We ran DFT-PBE on NaSr2CBr (space group P4mm) (uniaxial strain ε = -0.75% along [100]) and found that its volume per atom is 31 A^3/atom.

We ran DFT-PBE on IrCo3Si4 (space group R3) and found that its volume per atom is 12 A^3/atom.

We ran DFT-PBE on lutetium tantalate (LuTaO4) (space group P2_1/c) and found that its volume per atom is 13 A^3/atom. In experiments on LuTaO4 (P2/c), the volume is 11.92 Å³/atom (diffraction).

We ran PET-MAD-S 1.6 (machine-learned potential) on CsKNO8I (space group I-4m2) (uniaxial strain ε = +1.2% along [110]) and found that its volume per atom is 18 A^3/atom.

When TiWAl6 (space group P4/mmm) ((001) in-plane biaxial strain of -1.6%) is calculated with PW91, the volume per atom is 15 A^3/atom.

When Cd3Hf2SnO9 (space group P3m1) is calculated with DFT-PBEsol, the volume per atom is 14 A^3/atom.

When ordered Zr0.5Ti0.5O2 (space group P-3m1) is calculated with DFT-PBE, the volume per atom is 28 A^3/atom.

When Ru4GeSi3 (space group Pm) is calculated with SevenNet-l3i5 (machine-learned potential), the volume per atom is 14 A^3/atom.

When CuPt-ordered In0.5Ga0.5Sb (at 4 GPa) is calculated with PET-OMAD-S+D3(BJ) (machine-learned potential), the volume per atom is 28 A^3/atom.

We ran PBE+D3(BJ) on In8TeS3Se4 (space group P3m1) (uniaxial strain ε = -2% along [1-100]) and found that its volume per atom is 29 A^3/atom.

When ScAlO3 (space group C2/c) (at 8 GPa) is calculated with SevenNet-l3i5 (machine-learned potential), the volume per atom is 9 A^3/atom. Experiment gives ScAlO3 (Pnma) at ambient pressure a volume of 9.30 Å³/atom (293 K, diffraction).

We ran WC on Cd2Zn3S3Se2 (space group R3m) and found that its volume per atom is 23 A^3/atom.

We ran PET-OMat-S (machine-learned potential) on ZrPt (space group Pm-3m) and found that its volume per atom is 19 A^3/atom. In the lab, it shows a volume of 18.13 Å³/atom (diffraction).

When AlB5N6 (space group P-62m) (-3% uniaxial strain along [1-100]) is calculated with PET-OMat-S+D3(BJ) (machine-learned potential), the volume per atom is 9 A^3/atom.

When NbSTe (space group P-3m1) is calculated with PBE+D3(BJ), the volume per atom is 22 A^3/atom.

When tetragonal calcium disilicide is calculated with DFT-PBEsol, the volume per atom is 20 A^3/atom. As measured, CaSi2 (P-3m1) has a volume of 22.25 Å³/atom (diffraction).

We ran PET-OMat-S (machine-learned potential) on ordered NiGe0.25Si0.75 (space group R3) ((0001) in-plane biaxial strain of -2.4%) and found that its volume per atom is 12 A^3/atom.

When LaCo3Pb2 (space group P6/mmm) (at 3 GPa) is calculated with PET-OMat-S (machine-learned potential), the volume per atom is 19 A^3/atom.

We ran r2SCAN+D3(BJ) on LaCuTi2O6 (space group P4/mmm) and found that its volume per atom is 11 A^3/atom.

We ran DFT-PBEsol on orthorhombic zinc monoantimonide (space group Pbca) (uniaxial strain ε = +1% along [100]) and found that its volume per atom is 24 A^3/atom. Measurements on unstrained ZnSb (Pbca) find a volume of 24.41 Å³/atom (diffraction).

We ran DFT-PBEsol on Ge2SnTiO6 (space group P4/mmm) and found that its volume per atom is 12 A^3/atom.

When ordered Ga0.5Al0.5As (space group P3m1) is calculated with DFT-PBEsol, the volume per atom is 23 A^3/atom.

We ran SevenNet-l3i5 (machine-learned potential) on InGa3Al2N6 (space group Pm) (-1% uniaxial strain along [010]) and found that its volume per atom is 12 A^3/atom.

When W3MoSe4Te4 (space group Cm) ((100) in-plane biaxial strain of +0.8%) is calculated with PBE+D3(BJ), the volume per atom is 22 A^3/atom.

We ran SevenNet-l3i5 (machine-learned potential) on HfZrTiN3 (space group I4mm) ((100) in-plane biaxial strain of +2.25%) and found that its volume per atom is 12 A^3/atom.

When CsMnFeF6 (space group Imma) is calculated with PBE+U, the volume per atom is 17 A^3/atom.

We ran DFT-PBEsol on Ti2Nb3ZrN6 (space group P3m1) and found that its volume per atom is 10 A^3/atom.

When SiGe (space group Pm) is calculated with DFT (LDA), the volume per atom is 21 A^3/atom.

We ran DFT-PBEsol on Pd6Si2Ge (space group P-62c) and found that its volume per atom is 14 A^3/atom.

We ran DFT-PBEsol on Ta5ZrC3Si3 (space group Cm) and found that its volume per atom is 14 A^3/atom.

We ran DFT-PBE on Ta3Ag (space group Pm-3m) and found that its volume per atom is 18 A^3/atom.

When ordered W0.5Mo0.5N (space group Imm2) ((010) in-plane biaxial strain of -1.6%) is calculated with PET-OMAD-S (machine-learned potential), the volume per atom is 10 A^3/atom.